Simulation summary

## AlB2N3 (I-4m2, no. 119), +1.6% biaxial strain in the (001) plane
PBEsol results
mean atomic volume: 7 Å³/atom

## rock-salt CaTe
LDA results
mean atomic volume: 30 Å³/atom
experiment: volume 31.93 Å³/atom (diffraction)

## ordered Li2Te0.25S0.75 (Pm-3m, no. 221)
PBEsol results
mean atomic volume: 17 Å³/atom

## Ga2Au (Fm-3m, no. 225)
PBEsol results
mean atomic volume: 19 Å³/atom
experiment: volume 18.57 Å³/atom (diffraction)

## AlMoWCu (F-43m, no. 216)
SevenNet-l3i5 (machine-learned potential) results
mean atomic volume: 15 Å³/atom

## AlNiIrTa (P4mm, no. 99)
PBEsol results
mean atomic volume: 14 Å³/atom

## In3Pt2 (P-3m1, no. 164)
WC results
mean atomic volume: 20 Å³/atom

## HfSiC2 (P3m1, no. 156), +1.6% biaxial strain in the (0001) plane
SevenNet-l3i5+D3(BJ) (machine-learned potential) results
mean atomic volume: 13 Å³/atom

## delta-WN (P-6m2, no. 187)
r2SCAN results
mean atomic volume: 10 Å³/atom
experiment: volume 10.23 Å³/atom (diffraction)

## L12 Au3Pd
EAM (force field) results
mean atomic volume: 16 Å³/atom

## SiC (P3m1, no. 156)
PET-OMat-S (machine-learned potential) results
mean atomic volume: 11 Å³/atom
experiment: SiC (R3m): volume 10.35 Å³/atom (diffraction)

## D022 Ga3Nb
PBE results
mean atomic volume: 16 Å³/atom
experiment: volume 15.65 Å³/atom (293 K, diffraction)

## ordered Cd0.5Hg0.5S (P-4m2, no. 115)
PBE results
mean atomic volume: 27 Å³/atom

## L10 PtPd (P4/mmm, no. 123)
PBEsol results
mean atomic volume: 15 Å³/atom

## B2 TiRu (Pm-3m), at 9 GPa
PBE results
mean atomic volume: 14 Å³/atom
experiment: TiRu (Pm-3m) at ambient pressure: volume 14.42 Å³/atom (diffraction)

## Os (P63/mmc)
PET-OMAD-S (machine-learned potential) results
mean atomic volume: 14 Å³/atom
experiment: volume 13.99 Å³/atom (diffraction)

## LaZn (Pm-3m), at 6 GPa
LDA results
mean atomic volume: 22 Å³/atom
experiment: LaZn (Pm-3m) at ambient pressure: volume 26.37 Å³/atom (diffraction)

## WZrC2 (P-6m2, no. 187)
PET-OMat-S (machine-learned potential) results
mean atomic volume: 11 Å³/atom

## rock-salt NaF (Fm-3m), -0.5% biaxial strain in the (001) plane
WC results
mean atomic volume: 12 Å³/atom
experiment: unstrained NaF (Fm-3m): volume 12.49 Å³/atom (341 K, diffraction)

## PbBa3F8 (Pm-3m, no. 221)
PET-OMAD-S (machine-learned potential) results
mean atomic volume: 19 Å³/atom

## B2NAs (P-4m2, no. 115), at 9 GPa
LDA results
mean atomic volume: 9 Å³/atom

## HfWC (P3m1)
r2SCAN results
mean atomic volume: 14 Å³/atom

## B1 BaSe, -1.5% biaxial strain in the (001) plane
PBEsol results
mean atomic volume: 34 Å³/atom
experiment: unstrained BaSe (Fm-3m): volume 35.94 Å³/atom (diffraction)

## AlIn2P2As (I-4m2)
PBEsol results
mean atomic volume: 24 Å³/atom